Cd3SeTe2 in C2/m, #12
functional: r²SCAN
atomic volume: 26 Å3/atom

SnO in Cmc21, #36
functional: LDA
atomic volume: 17 Å3/atom
experimental value: volume 19.88 Å³/atom (diffraction)

SiGa in P63mc, at 2 GPa
functional: LDA
electronic DOS in a window of about ±0.2 eV centered on the Fermi energy: 0.354 states/eV per atom
avg. Fermi velocity v_F: 9.786 10⁵ m/s

KBiV2O7 in Pmc21
functional: PBE+U
heat of formation: -2.2 eV per atom

brownmillerite-type Sr2In2O5
functional: optB88-vdW
remark: doubtful
directionally averaged hole effective mass (harmonic mean): 0.788 m_e

PtS2 in P-3m1, #164
functional: PBE+D3(BJ)
C44: 48.24 GPa
VRH Poisson's ratio: 0.185

tetragonal WSi2 in I4/mmm
functional: optB88-vdW
electronic DOS in a window of about ±0.2 eV centered on the Fermi energy: 0.092 states/eV per atom

TiSiO4 in P2, #3
functional: GGA-PBEsol
computed E_g: 4.0 eV

PbAl2ZrO6 in R32, #155
functional: SevenNet-l3i5 (machine-learned potential)
atomic volume: 11 Å3/atom

NaMnO2 in P-1, #2, (001) in-plane biaxial strain of -2.4%
functional: PET-OMat-S (machine-learned potential)
strain energy E_s: 10.65 meV/atom
mean in-plane stress σ_∥ (positive = tensile): -6.543 GPa

TaNb3P4 in C2, +3% biaxial strain in the (001) plane
functional: GGA-PBEsol
lowest zone-center optical phonon frequency (negative if imaginary): 135.5 cm-1

Na2SnWO6 in R-3, #148, (0001) in-plane biaxial strain of +0.75%
functional: GGA-PBEsol
strain along the (0001) plane normal: -0.568 %